Calculated properties

Within r²SCAN, orthorhombic Au2ZnSiSe4 in Pmn21 is found to have a maximum distance from Zn to its first-shell neighbors of 3.008 Å.

Within r²SCAN, monoclinic MgO4 in P2/m (remark: doubtful) is found to have a c-axis lattice parameter of 6.950 Å and a conventional unit-cell parameter β of 96.83 deg.

monoclinic Li2HgSiSe4 in C2 was studied in PBEsol+D3(BJ) (remark: doubtful: it includes the strain energy of another functional's geometry), where its relative energy E_rel (reference: I-42m ordering) equals 6.194 meV atom⁻¹.

tetragonal Mg5S4Te in I-4 was studied in v2-sregTM, where its calculated band gap E_g equals 3.2 eV.

Within SevenNet-l3i5 (machine-learned potential), trigonal Ba3Fe2PbO9 in P-3m1 (remark: not the ground state; without LO-TO splitting) is found to have a highest phonon wavenumber at q = 0 (without LO–TO splitting) of 507 cm-1.

Within GGA-PBEsol, rhombohedral Sn3Si4C2Ge5 in R3m is found to have a near-Fermi-level density of states (DOS, window half-width ≈ 0.4 eV) of 0.175 states/eV per atom.

Mg2SnZnO4 in P2/m (at 16 GPa) was studied in SCAN (remark: doubtful: the gap is so narrow that the bands may be inverted), where its conduction-band effective mass equals 0.39 m_0.

Within PET-OMat-S (machine-learned potential), Ta3Au in Cmmm (at 8 GPa) is found to have a Hill-averaged shear modulus G_H of 64.94 GPa, a Young's modulus E in the Hill approximation of 177.6 GPa, a Hill-averaged Poisson ratio of 0.368, a longitudinal sound velocity v_l (polycrystalline) of 4.177 km/s, a transverse sound velocity v_t of the polycrystalline aggregate of 1.911 km/s and an elastic Debye temperature θ_D of 248.1 K.

Within GGA-PBEsol, tetragonal MgCu2SnTe4 in I-42m is found to have an atomic volume of 29 Å3/atom.

Within PET-OMat-S (machine-learned potential), rhombohedral W2Ru5 in R-3m is found to have an atomic volume of 15 Å3/atom.

Within r²SCAN, monoclinic Sr3RuO6 in C2/m (-1.5% strain applied along the [100] axis) is found to have a near-Fermi-level density of states (DOS, window half-width ≈ 0.2 eV) of 0.434 states/eV per atom, a DOS spin polarization near E_F of 100 %, a largest single-site spin moment (m_max) of 1.439 Bohr magnetons, a total energy per atom referenced to zero strain of 1.572 meV atom⁻¹ and a stress along the uniaxial loading direction (positive for tension) of -2.198 GPa.

tetragonal PbSnO3 in P4mm was studied in DFT-LDA, where its calculated minimum direct energy gap equals 1.881 eV. Experimentally, PbSnO3 (Fd-3m) has a band gap of 2.8 eV (powder, UV-vis diffuse reflectance).